Computed values

Calculations on LiGdS2 [R-3m] with B3LYP yield a largest spin moment on one atom of 6.852 μB. Calculations on the (11-20) surface of BaV2F6 [P-31m] (8.3 Å film) with HISS (remark: not the ground state) yield a largest spin moment on one atom of 2.461 μB. With LDA+U, we obtain for LiSrCuF<sub>6</sub> [P312] a largest spin moment on one atom of 1.171 μB. With HISS, we obtain for MnBiO<sub>4</sub> [I4<sub>1</sub>/amd] a largest spin moment on one atom of 1.782 μB. With DFT (r2SCAN), we obtain for a neutral Cu interstitial in NiMoF6 [R-3] (32-atom cell) (remark: doubtful: the result may have an error that comes from the set-up or the analysis) a largest spin moment on one atom of 1.733 μB. Calculations on Na<sub>3</sub>Cu<sub>2</sub>SbO<sub>6</sub> [C2/m] with r²SCAN+D4 (remark: not the ground state) yield a largest spin moment on one atom of 0.668 μB. Calculations on the (001) facet of NiSiO<sub>3</sub> [C2/c] (7.3 Å film) with hybrid DFT (HSE06) yield a largest spin moment on one atom of 1.756 μB. With hybrid DFT (HSE06), we obtain for Cr substituting for Si (site 2 of 2) in Y2Si2O7 [P21/m] (1 in 8) (remark: doubtful: two programs disagree under PBEsol) a largest spin moment on one atom of 1.617 μB. With AM05+U, we obtain for Cu<sub>4</sub>Co<sub>2</sub>SiGeO<sub>10</sub> [Cm] a largest spin moment on one atom of 2.709 μB. With SCAN+rVV10, we obtain for the (101) facet of KMnCl<sub>3</sub> [P4/mbm] (8.1 Å film) (remark: not the ground state) a largest spin moment on one atom of 4.481 μB. Calculations on Gd2Sn2O7 [Fd-3m] with DFT (r2SCAN) yield a largest spin moment on one atom of 6.918 μB. When Gd2Sn2O7 (Fd-3m) is measured, the ordered moment is 6 μB (pyrochlore, for Gd, 0.1 K, powder neutron diffraction). Calculations on the (11-20) facet of RbAmO<sub>2</sub>F<sub>2</sub> [R-3m] (8.5 Å film) with DFT (r2SCAN) yield a largest spin moment on one atom of 3.502 μB.